Measurements on GeO2 (P42/mnm) at ambient pressure find an electronic permittivity of 4.1 (in the basal plane). Measurements on GeO2 (crystalline, 6-coordinated Ge, P42/mnm) at ambient pressure find a refractive index of 2.016 (at 589 nm, mean over crystal directions if anisotropic). When rutile germanium dioxide (space group P42/mnm) (at p = 5 GPa) is calculated with PBE, the lowest optical phonon at the zone centre (negative if imaginary) is 142.0 cm⁻¹, the mean electronic relative permittivity is 4.474 and the long-wavelength refractive index (mean over directions) is 2.115. We ran PET-OMat-S (machine-learned potential) on trigonal PbSi5C6 (space group P3m1) and found that its lowest optical phonon at the zone centre (negative if imaginary) is 67.66 cm⁻¹. When orthorhombic SiGe (space group Pmma) (at p = 1.5 GPa) is calculated with SCAN, the lowest optical phonon at the zone centre (negative if imaginary) is 113.5 cm⁻¹. When hexagonal LaCu2 (space group P6/mmm) (at p = 1 GPa) is calculated with PBEsol, the lowest optical phonon at the zone centre (negative if imaginary) is 125.2 cm⁻¹. When β-silicon nitride (at p = 4 GPa) is calculated with PET-MAD-S 1.6 (machine-learned potential), the lowest optical phonon at the zone centre (negative if imaginary) is 176.8 cm⁻¹. When TaW3Si8 (space group Immm) is calculated with PET-OMat-S (machine-learned potential), the lowest optical phonon at the zone centre (negative if imaginary) is 142.5 cm⁻¹. When rhombohedral Ga2AsBr (space group R3m) ((0001) plane strained biaxially by +1%) is calculated with rev-vdW-DF2, the lowest optical phonon at the zone centre (negative if imaginary) is 35.70 cm⁻¹. We ran PBE on rhombohedral ScAlN2 (space group R-3m) and found that its lowest optical phonon at the zone centre (negative if imaginary) is 159.4 cm⁻¹, its mean electronic relative permittivity is 8.529 and its long-wavelength refractive index (mean over directions) is 2.921. When cubic NaAg3S2 (space group Fd-3m) is calculated with LDA, the lowest optical phonon at the zone centre (negative if imaginary) is -27.30 cm⁻¹ and the birefringence (extraordinary less ordinary index) is 0.000. We ran MACE-MPA-0 (machine-learned potential) on orthorhombic YSc2InN4 (space group Pmmm) and found that its lowest optical phonon at the zone centre (negative if imaginary) is 118.0 cm⁻¹. When L12 LaPb3 (space group Pm-3m) is calculated with PBE, the lowest optical phonon at the zone centre (negative if imaginary) is 54.49 cm⁻¹. We ran PBE+D3(BJ) on Al2PCl2Br (space group P2/m) and found that its lowest optical phonon at the zone centre (negative if imaginary) is 16.58 cm⁻¹ and its mean electronic relative permittivity is 3.857. We ran PBE on trigonal LuF3 (lutetium fluoride) (space group P-3m1) (-3.6% strain along [0001], no Poisson relaxation) (remark: doubtful) and found that its lowest optical phonon at the zone centre (negative if imaginary) is 76.86 cm⁻¹. When hexagonal Ru4GePb (space group P-6) is calculated with PET-OMat-S (machine-learned potential), the lowest optical phonon at the zone centre (negative if imaginary) is -59.04 cm⁻¹. When tetragonal KScTi2O6 (space group P4/mmm) is calculated with PBE, the lowest optical phonon at the zone centre (negative if imaginary) is -264.4 cm⁻¹. We ran PBEsol on tetragonal SrRu2As2 (space group I4/mmm) (under uniaxial strain of -2% in the [100] direction) and found that its lowest optical phonon at the zone centre (negative if imaginary) is 101.4 cm⁻¹. We ran PET-OMAD-S (machine-learned potential) on tetragonal Li4Na2HgPb (space group P4/mmm) and found that its lowest optical phonon at the zone centre (negative if imaginary) is 40.29 cm⁻¹. When GeC (space group P63/mmc) (at 0.5 GPa) is calculated with rev-vdW-DF2, the lowest optical phonon at the zone centre (negative if imaginary) is -27.92 cm⁻¹. When orthorhombic ScBa2TaO6 (space group Pmm2) is calculated with PBE, the lowest optical phonon at the zone centre (negative if imaginary) is -83.85 cm⁻¹, the mean electronic relative permittivity is 4.970 and the long-wavelength refractive index (mean over directions) is 2.229. When SnSrHf2O6 (space group Pmm2) is calculated with MACE-MPA-0 (machine-learned potential), the lowest optical phonon at the zone centre (negative if imaginary) is 49.02 cm⁻¹. Measurements on unstrained ZnS (phase not stated) find an electronic permittivity of 5.07 (square of refractive index, labelled sodium D line). Measurements on unstrained ZnS (sphalerite, F-43m) find a refractive index of 2.368 (visible). We ran PBE on wurtzite ZnS (space group P63mc) (-1.2% biaxial strain in the (11-20) plane) and found that its lowest optical phonon at the zone centre (negative if imaginary) is 65.04 cm⁻¹, its mean electronic relative permittivity is 5.840 and its long-wavelength refractive index (mean over directions) is 2.417. We ran PET-MAD-S 1.6 (machine-learned potential) on monoclinic Hf2TiCN2 (space group Pm) and found that its lowest optical phonon at the zone centre (negative if imaginary) is 105.8 cm⁻¹. We ran revPBE on cubic MnPdAgIn (space group F-43m) and found that its lowest optical phonon at the zone centre (negative if imaginary) is 98.76 cm⁻¹. When orthorhombic SnPb3S4 (space group Cmmm) (at p = 6 GPa) is calculated with PBEsol, the lowest optical phonon at the zone centre (negative if imaginary) is 41.56 cm⁻¹.